DFT results

| Crystal | Symmetry | System | Method | Remark | Result | experimental value |
|---|---|---|---|---|---|---|
| monoclinic ordered Sn<sub>0.25</sub>Ge<sub>0.75</sub>S | C2/m | - | r²SCAN | - | lattice parameter a 12.87 angstrom; unit-cell edge length b 3.884 angstrom; lattice parameter c 6.885 angstrom; density ρ 4.560 g cm⁻³; avg. NN distance r<sub>NN</sub> 2.594 angstrom; interaxial angle β in the conventional cell 100.5 deg | - |
| half-Heusler ScPdSb | F-43m | - | r²SCAN | - | m<sub>h</sub>* (harmonic average over directions) 0.267 m_0 | - |
| SnPtS4 | P2/m | -0.5% biaxial strain in the (100) plane | PBE+D3(BJ) | - | longest Pt–X distance (X = first-shell neighbor) 2.404 angstrom; strain component in the direction normal to (100) 0.764 % | - |
| rhombohedral Bi<sub>2</sub>O<sub>2</sub>S | R-3m | - | PBE+D3(BJ) | - | atomic volume 19.4 Å^3/atom | - |
| monoclinic ordered Sn<sub>0.25</sub>Si<sub>0.75</sub>O<sub>2</sub> | C2 | - | GGA-PBE | - | atomic volume 16.4 Å^3/atom | - |
| rhombohedral Li<sub>4</sub>CaZnSn<sub>2</sub> | R-3m | - | MACE-MPA-0 (machine-learned potential) | - | bulk modulus K 27 GPa | - |
| rhombohedral ordered Ga<sub>0.2</sub>Al<sub>0.8</sub>P<sub>0.8</sub>As<sub>0.2</sub> | R3m | at 2 GPa | GGA-PBEsol | - | m<sub>h</sub>* (harmonic average over directions) 0.329 m_0 | - |
| trigonal SnGe<sub>2</sub>SeTe<sub>2</sub> | P3m1 | under biaxial strain of +1.5% in the (0001) plane, other dimensions fixed | GGA-PBEsol | - | avg. NN distance r<sub>NN</sub> 2.859 angstrom; minimum first-shell distance around Te 2.860 angstrom; longest Te–X distance (X = first-shell neighbor) 3.139 angstrom | - |
| rhombohedral Ba<sub>3</sub>InCoO<sub>6</sub> | R-3c | - | r²SCAN | - | total magnetic moment per atom 0.00 μB per atom | - |
| Ga2GeSiO7 | Cm | - | HSE06@PBE | - | calculated smallest direct gap 4.233 eV | - |
| triclinic Na<sub>2</sub>H<sub>4</sub>NiSe<sub>2</sub>O<sub>10</sub> | P-1 | (100)-plane biaxial strain: +1% | MACE-MPA-0 (machine-learned potential) | - | strain-induced change in total energy 0.560 meV atom⁻¹; mean in-plane stress σ<sub>∥</sub> (positive = tensile) 0.779 GPa | - |
| berthierite (FeSb<sub>2</sub>S<sub>4</sub>) | Pnma | - | r²SCAN | - | atomic volume 20.4 Å^3/atom | volume 21.77 Å³/atom (diffraction) |
| tetragonal Ag<sub>2</sub>CuAl | P4/mmm | - | EAM (force field) | without LO-TO splitting | top zone-centre optical mode 273 cm-1 | - |
| Mg3ZnO4 | Pm-3m | +0.75% shear strain between [001] and [110] | HSEsol | - | calculated smallest direct gap 5.135 eV | - |
| tetragonal Zr<sub>3</sub>GeO<sub>8</sub> | I-42m | (001)-plane biaxial strain: -1.6% | PET-OMat-S (machine-learned potential) | - | atomic volume 11.0 Å^3/atom | unstrained Zr3GeO8 (I-42m): volume 10.91 Å³/atom (diffraction) |
| Zn2Sn3O8 | C2/m | at 1.5 GPa | GGA-PBEsol | - | longest Sn–X distance (X = first-shell neighbor) 2.124 angstrom; relative volume change -1.195 % | - |